## Fe2Co2Ni [No. 12]
r2SCAN results
computed band gap: 0.0 eV

## YGe2TaO6 [Fm-3m]
PBE results
volume: 14 Å³ per atom

## ordered GaTe0.5Se0.5 [No. 160], at 2 GPa
PBE+D3(BJ) results
remark: without LO-TO splitting
top optical phonon: 298 cm⁻¹

## Co2BeGa [No. 225]
MS2 results
mean Fermi velocity: 6.349 10⁵ m/s

## LaCuOSe (lanthanum copper oxyselenide) [No. 129], +1% equibiaxial strain in (110)
MACE-MPA-0 (machine-learned potential) results
energy relative to the unstrained cell: 1.354 meV/atom
mean in-plane stress, positive in tension: 1.176 GPa

## Ge3SnZr2O9 [No. 65], at 12 GPa
optB88-vdW results
computed band gap: 1.7 eV

## ZnTe [F-43m]
PET-OMAD-S (machine-learned potential) results
remark: without LO-TO splitting
top optical phonon: 184 cm⁻¹
observed: highest zone-centre phonon 176.8 cm⁻¹ (inelastic neutron scattering at room temperature)

## CrNbO4 (chromium niobate) [No. 119]
LDA+U results
largest spin moment on one atom: 2.823 μB